Computed values

r²SCAN+rVV10 predicts that Ba<sub>2</sub>H<sub>3</sub>I (space group P-3m1, trigonal) has a bulk modulus of 31 GPa.
r²SCAN+rVV10 predicts that CuTa2S4 (space group P3m1) has a bulk modulus of 73 GPa.
r²SCAN+rVV10 predicts that CsTa(PO4)2 (space group C2/m) has a bulk modulus of 36 GPa.
r2SCAN predicts that Pt<sub>4</sub>Ca<sub>3</sub>Ge<sub>4</sub> (space group Immm, orthorhombic) has a bulk modulus of 95 GPa.
r2SCAN predicts that Na3AlAs2 (space group Ibam) has a bulk modulus of 25 GPa.
r2SCAN gives Ho4NiRh3 (space group Pmmm) a bulk modulus of 115 GPa.
As measured, AgGaTe2 (I-42d) has a bulk modulus of 41.21 GPa (powder). r²SCAN+rVV10 gives AgGaTe2 (space group I-42d) a bulk modulus of 49 GPa.
r²SCAN+U predicts that Ni<sub>4</sub>MgO<sub>8</sub> (space group R-3m, rhombohedral) has a bulk modulus of 118 GPa.
r2SCAN gives InSc (space group P4/mmm, tetragonal) a bulk modulus of 72 GPa.
r2SCAN predicts that TiP (space group I4<sub>1</sub>md, tetragonal) (no spin) has a bulk modulus of 143 GPa.
r²SCAN+rVV10 gives CdHg<sub>3</sub>S<sub>4</sub> (space group I-42m, tetragonal) a bulk modulus of 62 GPa.
PBEsol predicts that Ir<sub>2</sub>Cr<sub>2</sub>C (space group R-3m, rhombohedral) has a bulk modulus of 345 GPa.
r²SCAN+U predicts that betaII-MnLi<sub>2</sub>SiO<sub>4</sub> has a bulk modulus of 95 GPa.
r2SCAN gives Tc<sub>2</sub>WHf (space group Fm-3m, cubic) a bulk modulus of 261 GPa.
r2SCAN gives Y2GeAs (space group Cmcm) a bulk modulus of 81 GPa.
r²SCAN+rVV10 predicts that InSbSe (space group Pnma) has a bulk modulus of 19 GPa.
r²SCAN+rVV10 gives HfCeF<sub>7</sub> (space group P2<sub>1</sub>, monoclinic) a bulk modulus of 28 GPa.
r²SCAN+U gives V<sub>4</sub>MgO<sub>10</sub> (space group P2<sub>1</sub>, monoclinic) a bulk modulus of 68 GPa.
r²SCAN+rVV10 gives Cd<sub>3</sub>TeSe<sub>2</sub> (space group Cc, monoclinic) a bulk modulus of 50 GPa.
As measured, ZrCr2 (C15, Fd-3m) has a bulk modulus of 162 GPa. r2SCAN predicts that ZrCr2 (space group Cmcm) has a bulk modulus of 81 GPa.
r²SCAN+rVV10 gives In4Te3 (space group Pnnm) a bulk modulus of 31 GPa.
r2SCAN gives CsCl-type PtSc a bulk modulus of 151 GPa.
r2SCAN predicts that Sc3Ga5O12 (space group Ia-3d) has a bulk modulus of 181 GPa.
r²SCAN+U predicts that NiCa<sub>2</sub>TeO<sub>6</sub> (space group P2<sub>1</sub>/c, monoclinic) has a bulk modulus of 151 GPa.
r2SCAN predicts that NaLi2AsO4 (space group Pmn21) has a bulk modulus of 62 GPa.
r²SCAN+rVV10 predicts that SnGaRb (space group P6<sub>3</sub>/mmc, hexagonal) has a bulk modulus of 27 GPa.
r2SCAN predicts that ThNiSi (space group I41md) has a bulk modulus of 128 GPa.
In experiments on CdS (P63mc), the bulk modulus is 62 GPa. r²SCAN+rVV10 predicts that wurtzite CdS has a bulk modulus of 63 GPa.
r2SCAN gives SrTeO3 (space group P21/m) a bulk modulus of 54 GPa.
r2SCAN gives TaMgN<sub>2</sub> (space group I4<sub>1</sub>/amd, tetragonal) a bulk modulus of 263 GPa.
r2SCAN predicts that ScInTe3 (space group R3m) has a bulk modulus of 23 GPa.
r2SCAN gives Al<sub>2</sub>Fe<sub>3</sub>Ge (space group P-3m1, trigonal) a bulk modulus of 116 GPa.